Crystal	Space group	System	experimental value	Functional	Remark	Volume [Å³ per atom]
rock-salt cesium hydride	-	-	volume 32.40 Å³/atom (diffraction)	revTPSS	-	33
half-Heusler BiFeNb	F-43m	-	-	LDA	-	18
β-lithium antimonide	-	-1% uniaxial strain along [111]	unstrained Li3Sb (Fm-3m): volume 17.75 Å³/atom (diffraction)	GGA-PBEsol	-	17
lithium	Fm-3m	-	volume 21.35 Å³/atom (diffraction)	MACE-MPA-0 (machine-learned potential)	-	20
MgBe2P2	P-3m1	-	-	LAK	-	14
AlSrGeH	P3m1	+1% biaxial strain in the (0001) plane	-	SevenNet-0 (machine-learned potential)	-	20
spinel zinc gallate	-	-	-	revPBE+D3(BJ)	-	11
ordered Hf0.5Ti0.5N	R3m	-	-	GGA-PBEsol	-	13
L12 zirconium trialuminide	Pm-3m	-	ZrAl3 (I4/mmm): volume 17.28 Å³/atom (diffraction)	GGA-PBEsol	-	17
ordered In0.5Al0.5P	P3m1	+1.6% biaxial strain in the (0001) plane	-	GFN1-xTB (tight binding)	-	24
SbAl	Pmmn	-	SbAl (F-43m): volume 28.86 Å³/atom (diffraction)	r²SCAN	doubtful: it relaxed to a cell whose proportions differ from the given one's by over 8%	26
RhAl3	Pm-3m	-	-	r²SCAN	-	14
NiB	Cmcm	at 9 GPa	NiB (Cmcm) at ambient pressure: volume 8.02 Å³/atom (diffraction)	PET-OMat-S (machine-learned potential)	-	8
HfZr2C3	P-3m1	-	-	r²SCAN	-	13
NaNCO	R3m	-	volume 13.93 Å³/atom (diffraction)	r²SCAN	-	14
hcp Re	P63/mmc	-2.4% biaxial strain in the (0001) plane	unstrained Re (P63/mmc): volume 14.71 Å³/atom (diffraction)	GGA-PBEsol	-	14
Al2GaAs3	P3m1	-	-	GGA-PBE	-	24
Pd	Fm-3m	-	volume 14.75 Å³/atom (diffraction)	EAM (force field)	-	15
WTaC2	P-6m2	-	-	r²SCAN	-	11
GeSi3	P3m1	+0.8% biaxial strain in the (0001) plane	-	PET-OMat-S (machine-learned potential)	-	21
γ-titanium aluminide	-	-	-	PET-OMAD-S (machine-learned potential)	-	16
B2 AgMg	-	at 5 GPa	AgMg (Pm-3m) at ambient pressure: volume 17.64 Å³/atom (diffraction)	GGA-PBEsol	-	17
T2-MgAl2C2	P-3m1	+1% uniaxial strain along [11-20]	unstrained MgAl2C2 (P-3m1): volume 11.49 Å³/atom (298 K, diffraction)	PET-OMat-S (machine-learned potential)	-	12
InAl2N3	I-4m2	-	-	SevenNet-l3i5 (machine-learned potential)	-	12